{"formula": "Cl2MoTe2V", "sg": "P3m1", "xc": "r2SCAN+rVV10", "compression modulus [GPa]": 31}
{"formula": "BaGe2Mn2", "sg": "I4/mmm", "xc": "DFT-r2SCAN", "compression modulus [GPa]": 57}
{"formula": "CuS2Zn", "sg": "R3m", "xc": "DFT-r2SCAN", "compression modulus [GPa]": 83}
{"formula": "O5Si12Y4", "sg": "P-3m1", "xc": "DFT-r2SCAN", "compression modulus [GPa]": 111}
{"formula": "B15BeCrDy4Mn3", "sg": "Pm", "xc": "DFT-r2SCAN", "compression modulus [GPa]": 188}
{"formula": "Fe4O7Sr", "sg": "P-31c", "xc": "DFT-r2SCAN", "compression modulus [GPa]": 132}
{"formula": "AlFeGa2", "sg": "P-42_1m", "xc": "DFT-r2SCAN", "compression modulus [GPa]": 119}
{"formula": "CaGaN", "sg": "P4/nmm", "xc": "DFT-r2SCAN", "compression modulus [GPa]": 84}
{"formula": "CdZn3Mn4S8", "sg": "Cmm2", "xc": "DFT-r2SCAN", "compression modulus [GPa]": 66}
{"formula": "Ga19P7Se13", "sg": "Cm", "xc": "r2SCAN+rVV10", "compression modulus [GPa]": 43}
{"formula": "Cs7Ag4", "sg": "C2/m", "xc": "DFT-PBEsol", "compression modulus [GPa]": 5}
{"formula": "MoO3W", "sg": "R3c", "xc": "r2SCAN+U", "compression modulus [GPa]": 182}
{"formula": "As6Ni17O32", "sg": "P2/m", "xc": "r2SCAN+U", "compression modulus [GPa]": 159}
{"formula": "Cu5NiGa2S8", "sg": "P-42m", "xc": "DFT-r2SCAN", "compression modulus [GPa]": 86}
{"formula": "Bi3O12Sr5", "sg": "P-1", "xc": "DFT-r2SCAN", "compression modulus [GPa]": 112}
{"formula": "N2Na2Ta", "sg": "P-3m1", "xc": "DFT-PBEsol", "compression modulus [GPa]": 73}
{"formula": "2H-copper(I) aluminate", "sg": "P6_3/mmc", "xc": "r2SCAN+rVV10", "compression modulus [GPa]": 192, "measured": "CuAlO2 (R-3m): bulk modulus 200 GPa (high-pressure X-ray diffraction)"}
{"formula": "BaZnP2Se6", "sg": "P21", "xc": "DFT-PBEsol", "compression modulus [GPa]": 20}
{"formula": "As7PSn6", "sg": "C2", "xc": "r2SCAN+rVV10", "compression modulus [GPa]": 46}
{"formula": "CdMg23Sr6", "sg": "Fm-3m", "xc": "DFT-r2SCAN", "compression modulus [GPa]": 30}
{"formula": "Ir2MgO6", "sg": "P321", "xc": "DFT-r2SCAN", "compression modulus [GPa]": 229}
{"formula": "BiIn2Sn2", "sg": "Cmcm", "xc": "DFT-r2SCAN", "compression modulus [GPa]": 42}
{"formula": "Cu3Ir2", "sg": "R-3m", "xc": "DFT-PBEsol", "compression modulus [GPa]": 238}
{"formula": "Cl4Cs6F24PdTa4", "sg": "P-1", "xc": "r2SCAN+rVV10", "compression modulus [GPa]": 17}